Computed values

Formula & Space group & Case & Theory & Remark & Result & measured \\
\hline
NbSn2S6 & C2/m & - & r2SCAN+rVV10 & - & density of states N(E) averaged over approximately E$_F$ ± 0.2 eV 0.202 states/eV per atom & - \\
orthorhombic La$_2$Ag$_3$Au & Pmm2 & - & vdW-DF-cx & - & density of states N(E) averaged over approximately E$_F$ ± 0.2 eV 0.860 states/eV per atom & - \\
T′-La2CuO4 & I4/mmm & - & DFT (PBEsol) & - & density of states N(E) averaged over approximately E$_F$ ± 0.2 eV 0.136 states/eV per atom & - \\
CuSiP2 & I-42d & - & DFT-LDA & - & density of states N(E) averaged over approximately E$_F$ ± 0.2 eV 0.544 states/eV per atom & - \\
cubic TaIr$_7$ & Fm$\bar{3}$m & - & HSE06 hybrid DFT & - & density of states N(E) averaged over approximately E$_F$ ± 0.2 eV 0.426 states/eV per atom & - \\
rhombohedral Rh$_2$CoPtAl$_4$ & R$\bar{3}$m & -2% biaxial strain in the (0001) plane & HISS & - & density of states N(E) averaged over approximately E$_F$ ± 0.2 eV 0.129 states/eV per atom; spin polarisation of the electronic states near the Fermi level 29.78 %; highest spin magnetic moment among all atomic sites 1.653 μ_B & - \\
orthorhombic MoAg$_2$ & Immm & - & WC & - & density of states N(E) averaged over approximately E$_F$ ± 0.2 eV 0.936 states/eV per atom; Fermi-surface average of v$_F$ 3.364 10⁵ m/s; spin polarisation of the electronic states near the Fermi level 37.97 % & - \\
orthorhombic Sr$_4$PdAu$_3$ & Pmm2 & +0.75% uniaxial strain along [001] & TM & doubtful & density of states N(E) averaged over approximately E$_F$ ± 0.2 eV 0.499 states/eV per atom & - \\
rhombohedral Cd$_2$Sn$_2$ZnSe$_5$ & R3m & at 3 GPa & DFT-LDA & - & density of states N(E) averaged over approximately E$_F$ ± 0.2 eV 0.103 states/eV per atom & - \\
tetragonal Zr$_2$Ta$_3$NbN$_2$ & P4mm & +1.6% biaxial strain in the (001) plane & HSE06 hybrid DFT & - & density of states N(E) averaged over approximately E$_F$ ± 0.2 eV 0.472 states/eV per atom & - \\
trigonal Sn$_5$C$_3$Ge$_2$ & P3m1 & +3.38% shear strain between [1-100] and [11-20] & WC & doubtful & density of states N(E) averaged over approximately E$_F$ ± 0.2 eV 0.182 states/eV per atom & - \\
gamma-MoNi$_3$ & - & - & DFT-LDA & - & density of states N(E) averaged over approximately E$_F$ ± 0.2 eV 0.781 states/eV per atom & - \\
HfWNbC3 & P3m1 & on the lattice of TiWNbC3 & DFT (PBEsol) & - & density of states N(E) averaged over approximately E$_F$ ± 0.2 eV 0.320 states/eV per atom & - \\
rhombohedral YPd$_4$Cu$_2$Si & R$\bar{3}$m & +1.5% biaxial strain in the (0001) plane & r2SCAN+D3(BJ)-ATM+SOC & - & density of states N(E) averaged over approximately E$_F$ ± 0.2 eV 0.450 states/eV per atom; strain energy E$_s$ 4.760 meV atom⁻¹; mean in-plane stress σ$_∥$ (positive = tensile) 3.368 GPa & - \\
tetragonal NbGeO$_4$ & I$\bar{4}$ & on the lattice of VGeO4 & r2SCAN meta-GGA & - & density of states N(E) averaged over approximately E$_F$ ± 0.2 eV 0.496 states/eV per atom; stiffness matrix element C11 17.09 GPa; stiffness matrix element C12 17.88 GPa; stiffness matrix element C13 25.14 GPa; stiffness matrix element C33 35.70 GPa; stiffness matrix element C44 -4.46 GPa & - \\
β-MoB & - & - & r2SCAN meta-GGA & doubtful: the k-mesh, or the interpolation on it, may be too coarse & density of states N(E) averaged over approximately E$_F$ ± 0.2 eV 0.429 states/eV per atom; Fermi-surface average of v$_F$ 5.949 10⁵ m/s & - \\
monoclinic ZrTa$_2$WC$_4$ & C2/m & - & SOGGA11 & - & density of states N(E) averaged over approximately E$_F$ ± 0.2 eV 0.380 states/eV per atom & - \\
VFe2Al & P4/mmm & - & LDA+SOC & - & density of states N(E) averaged over approximately E$_F$ ± 0.2 eV 0.509 states/eV per atom & - \\
tetragonal SrPtSn$_3$ & I4mm & on the lattice of SrPtGe3 & DFT-LDA & - & density of states N(E) averaged over approximately E$_F$ ± 0.2 eV 0.274 states/eV per atom & - \\
Ti2Ni2Zn3 & C2/m & - & DFT (PBEsol) & - & density of states N(E) averaged over approximately E$_F$ ± 0.2 eV 0.665 states/eV per atom & - \\
orthorhombic Ti$_4$CN & Cmmm & on the lattice of Hf4CN & TM & - & density of states N(E) averaged over approximately E$_F$ ± 0.2 eV 0.707 states/eV per atom & - \\
tetragonal LaNiSi & I4$_1$md & on the lattice of SmNiSi & r2SCAN meta-GGA & - & density of states N(E) averaged over approximately E$_F$ ± 0.2 eV 0.717 states/eV per atom & - \\
hexagonal NbAuMg & P6$_3$/mmc & - & MS1 & - & density of states N(E) averaged over approximately E$_F$ ± 0.2 eV 0.772 states/eV per atom & - \\
orthorhombic MnO$_2$ & Pnnm & +1.5% biaxial strain in the (001) plane, other dimensions held & DFT-LDA & - & density of states N(E) averaged over approximately E$_F$ ± 0.2 eV 0.263 states/eV per atom; highest spin magnetic moment among all atomic sites 2.611 μ_B & unstrained MnO2 (rutile, P42/mnm): ordered moment = 2.34 μB (for Mn, neutron scattering) \\